First-principles data

BCd2ClN2 (C2/c) was studied in r2SCAN-L, where its atomic volume equals 17.5 Å3/atom.
GeTe2 (I4/mcm) was studied in r²SCAN, where its highest Gamma-point phonon wavenumber of the calculated cell equals 169.3 1/cm.
Within r2SCAN+D3(BJ), AsPSr2Zn (P21/m) (remark: doubtful) is found to have a static relative permittivity of 16.9.
Within r²SCAN, Be2MgP2 (P-3m1) is found to have a G_VRH of 64.56 GPa, a Hill-averaged Young's modulus of 157.8 GPa, a single-crystal elastic constant C11 of 209.3 GPa, a single-crystal elastic constant C12 of 44.58 GPa and a single-crystal elastic constant C13 of 37.92 GPa.
Br5CsMgRb2 (Immm) was studied in PET-MAD-S 1.6+D3(BJ) (machine-learned potential) (remark: without LO-TO splitting), where its highest Γ-point phonon frequency equals 242 1/cm.
Within PBEsol, Au3Cu5 (Cmmm) is found to have a N(E) within ~0.4 eV of EF of 0.286 states/eV per atom, a G_VRH of 47.96 GPa, a Hill-averaged Young's modulus of 131.6 GPa, a νH of 0.372, a longitudinal sound speed in the polycrystalline material of 4.108 km s⁻¹ and a transverse elastic wave velocity in the polycrystal of 1.857 km s⁻¹.
Within LDA, GaHf3Rh6Zn2 (Immm) (pressurized to 15 GPa) is found to have a N(E) within ~0.4 eV of EF of 0.425 states/eV per atom.
Within BEEF-vdW, CsSrH2F (P4/mmm) (at 0.5 GPa) is found to have a calculated electronic band gap of 3.08 eV.
CoRe2Sn3 (Cmmm) (at the lattice parameters of Mn2CoSn3) was studied in r²SCAN, where its calculated electronic band gap equals 0.00 eV.
Within r2SCAN-L, ZrCu3 (P63/mmc) is found to have a N(E) within ~0.2 eV of EF of 0.765 states/eV per atom.
AgNNi3 (Pm-3m) (+3% biaxial strain parallel to (001), zero out-of-plane strain) was studied in HSE06, where its N(E) within ~0.2 eV of EF equals 0.219 states/eV per atom, its spin polarization around the Fermi energy equals 5.14 %, its maximum atom-resolved spin moment equals 0.617 μB, its E_strain equals 17.77 meV atom⁻¹ and its mean biaxial stress (tension positive) equals 8.413 GPa.
Within PBEsol, K2PtTe2 (Cmc21) (remark: without LO-TO splitting) is found to have a highest Γ-point phonon frequency of 186 1/cm.
AlAsBi3Ga3 (Pmm2) was studied in PET-OMat-S (machine-learned potential), where its atomic volume equals 30.9 Å3/atom.
Within MACE-MPA-0 (machine-learned potential), BaLa (Cmmm) (remark: doubtful: it relaxed to a cell whose proportions differ from the given one's by over 8%) is found to have a ΔEf of 0.21 eV per atom.
Within BLYP, LiRh6Si4 (P-6m2) is found to have a N(E) within ~0.4 eV of EF of 0.502 states/eV per atom.
Within r²SCAN, AsBaO8PZr (Cm) ((001) plane strained biaxially by -1.6%) is found to have an a of 8.443 angstrom, a cell parameter along the b axis of 5.377 angstrom, a c of 8.045 angstrom, a ρ_calc of 4.215 g cm⁻³, an average nearest-neighbor distance of 1.736 angstrom and a shortest Zr–neighbor distance in the first coordination shell of 2.029 angstrom.
AgHfPdSi2 (I-4m2) was studied in LAK, where its atomic volume equals 16.7 Å3/atom.
Nb2VAu2 (Fmmm) was studied in r²SCAN, where its calculated electronic band gap equals 0.00 eV.
Ga2LaMgNi2 (P-3m1) was studied in PET-OMat-S (machine-learned potential), where its bulk modulus B equals 80 GPa.
Within WC, In3Al2P3As2 (Imm2) (-2% biaxial strain in the (001) plane) is found to have an atomic volume of 24.3 Å3/atom.
Within HSE06, AgAuBaCa (F-43m) is found to have a ΔEf of -0.41 eV per atom.
NiS (R-3m) was studied in LDA, where its atomic volume equals 14.7 Å3/atom. When NiS (R3m) is measured, the volume is 13.96 Å³/atom (diffraction).
Within r2SCAN+rVV10, Br2I2PbZn (C2/m) is found to have an effective mass of electrons of 0.69 m0.
Within HSE06, Co2NNiZn (P4/mmm) is found to have a bulk modulus B of 168 GPa.